DFT results

formula; space group; theory; mean atomic volume [Å³/atom]; lab value
MgIn2Sn; Cmmm, #65; DFT-PBEsol; 24.7; -
theta-Al2O3; -; MACE-MPA-0+D3(BJ) (machine-learned potential); 9.5; volume = 9.37 Å³/atom (diffraction)
KNaGe7; P3m1, #156; PET-OMAD-S (machine-learned potential); 21.2; -
Sn3Si4Ge; Cm; DFT (r2SCAN); 25.6; -
CeAgCuGe2; I-4m2, #119; MACE-MPA-0 (machine-learned potential); 19.2; -
Al2AsSb; R3m, #160; DFT-PBEsol; 26.0; -
Ni2GeSi; P21/m; SevenNet-0 (machine-learned potential); 12.9; -
orthorhombic PdGe; -; PET-OMAD-S (machine-learned potential); 15.8; volume = 15.75 Å³/atom (diffraction)
Hf3ScN4; Pm-3m; DFT (r2SCAN); 11.5; -
YNi2B2C; Fmmm, #69; DFT (r2SCAN); 10.7; -
LaYRe4Si2C2; Amm2, #38; PET-OMat-S (machine-learned potential); 16.1; -
Ga3AsP2; P4mm, #99; DFT-PBE; 18.6; -
CuAl3; C2/m, #12; DFT-PBEsol; 14.7; -
Al3GaSb4; P-43m; revPBE; 30.6; -
Mg2Y4Ge3Sb; Amm2, #38; PET-MAD-S 1.6 (machine-learned potential); 23.3; -
TiGeO4; I41md, #109; DFT (LDA); 9.7; -
Mg2Si; Fm-3m, #225; DFT-PBEsol; 21.1; volume = 21.34 Å³/atom (diffraction)
Cs2CdS2O6; R-3m, #166; DFT (LDA); 16.7; -
D019 Ti3Ga; -; PET-OMAD-S (machine-learned potential); 15.7; volume = 16.54 Å³/atom (diffraction)
Na2Zn2PSb; P4mm, #99; DFT-PBEsol; 21.0; -
CaAgZn; C2/m, #12; PET-OMat-S (machine-learned potential); 22.6; -
AuInSeTe; R3m, #160; DFT-PBE; 32.3; -
Ge2Si; Pmn21, #31; DFT-PBE; 22.7; -
K3Sb; P63/mmc; PET-OMAD-S (machine-learned potential); 41.7; volume = 42.02 Å³/atom (diffraction)
CaC2; I4/mmm; DFT (r2SCAN); 15.9; CaC2 (P-1): volume = 16.32 Å³/atom (diffraction)
In2Ga2AlAs5; Cm; DFT-PBE; 25.9; -
Ga2AsSb; P3m1, #156; r²SCAN+D3(BJ)-ATM; 25.5; -
C14 Laves phase CaLi2; P63/mmc; DFT (r2SCAN); 28.4; volume = 28.97 Å³/atom (diffraction)
HfTa2C3; I4/mmm, #139; rev-vdW-DF2; 11.4; -
rutile GeO2; -; DFT-PBEsol; 9.4; volume = 9.23 Å³/atom (diffraction)
Ta10NbV; C2/m, #12; DFT-PBEsol; 17.3; -
Mo2Ga5; P4/mbm; PET-MAD-S 1.6 (machine-learned potential); 15.6; -